We ran DFT-r2SCAN on CeTi4C2O4 (space group P2/m) and found that its average volume per atom is 12 Å3/atom.

When YClF2 (space group Cmcm) is calculated with HSE06+D3, the average volume per atom is 19 Å3/atom.

We ran DFT-r2SCAN on Ni6Ag3Zn2In13 (space group P3m1) and found that its average volume per atom is 19 Å3/atom.

When Co8Ni8Ga16H (space group I4mm) (spin-restricted) is calculated with DFT-r2SCAN, the average volume per atom is 11 Å3/atom.

When Rh (space group P63/mmc) is calculated with DFT-r2SCAN, the average volume per atom is 14 Å3/atom. Measurements on Rh (Fm-3m) find a volume of 13.75 Å³/atom (diffraction).

When Li3YN2 (space group Ia-3) is calculated with DFT-r2SCAN, the average volume per atom is 12 Å3/atom.

When CaTa4C5 (space group R-3m) is calculated with DFT-PBEsol, the average volume per atom is 12 Å3/atom.

When Sc2Te3 (space group R-3m) is calculated with DFT-r2SCAN, the average volume per atom is 31 Å3/atom. In experiments on Sc2Te3 (Fddd), the volume is 29.41 Å³/atom (298 K, diffraction).

When SrTi16V7O40 (space group P-1) is calculated with r²SCAN+U, the average volume per atom is 11 Å3/atom.

When BaTi4O9 (space group Pmmn) is calculated with DFT-r2SCAN, the average volume per atom is 12 Å3/atom.

We ran DFT-r2SCAN on YCu3I6 (space group P-31c) and found that its average volume per atom is 42 Å3/atom.

We ran DFT-r2SCAN on YRu2Ge2 (space group I4/mmm) and found that its average volume per atom is 18 Å3/atom. When it is measured, the volume is 17.56 Å³/atom (diffraction).

We ran DFT-r2SCAN on Lu6Nb3C8 (space group P1) and found that its average volume per atom is 14 Å3/atom.

We ran DFT-r2SCAN on BaSi2Se5 (space group I-42d) and found that its average volume per atom is 29 Å3/atom.

We ran DFT-r2SCAN on Sc6V24C25 (space group P4/m) and found that its average volume per atom is 10 Å3/atom.

We ran DFT-HSE06 on KBa3CaB3N6 (space group R-3m) and found that its average volume per atom is 17 Å3/atom.

When Li6WN4 (space group P42/nmc) is calculated with DFT-r2SCAN, the average volume per atom is 10 Å3/atom.

When Ta2W4Mo3 (space group P4/nmm) is calculated with DFT-PBEsol, the average volume per atom is 16 Å3/atom.

We ran r²SCAN+rVV10 on Na2HI (space group Cmcm) and found that its average volume per atom is 24 Å3/atom.

We ran r²SCAN+rVV10 on Ni5Zn3GaAs (space group Amm2) (spin-restricted) and found that its average volume per atom is 12 Å3/atom.

When Ti2Pb2C (space group R-3m) is calculated with DFT-r2SCAN, the average volume per atom is 20 Å3/atom.

We ran DFT-r2SCAN on Zr3Pt4As4 (space group P-43m) and found that its average volume per atom is 21 Å3/atom.

We ran r²SCAN+rVV10 on GaRuO4 (space group P21/c) and found that its average volume per atom is 10 Å3/atom.

When Ca6MgCu5PbP5 (space group Amm2) (spin-restricted) is calculated with r²SCANh, the average volume per atom is 20 Å3/atom.

We ran DFT-HSE06 on BiMn7O12 (space group C2/m) and found that its average volume per atom is 10 Å3/atom.

When Li2MgB4C4 (space group P2/c) is calculated with r²SCAN+rVV10, the average volume per atom is 8 Å3/atom.

When Sr16Ca8Ti23TeO72 (space group P1) is calculated with DFT-r2SCAN, the average volume per atom is 12 Å3/atom.

We ran DFT-r2SCAN on TaNb8Te (space group P21/c) and found that its average volume per atom is 20 Å3/atom.

We ran r²SCAN+rVV10 on BeSnF4 (space group R3) and found that its average volume per atom is 14 Å3/atom.

When BaHI (space group P4/nmm) is calculated with r²SCAN+rVV10, the average volume per atom is 28 Å3/atom. As measured, it has a volume of 28.73 Å³/atom (diffraction).

When SrIrGa4 (space group Pmma) is calculated with DFT-r2SCAN, the average volume per atom is 20 Å3/atom.

When HfGeSe (space group I4/mmm) is calculated with r²SCAN+rVV10, the average volume per atom is 19 Å3/atom. Measurements on HfGeSe (P4/nmm) find a volume of 18.61 Å³/atom (diffraction).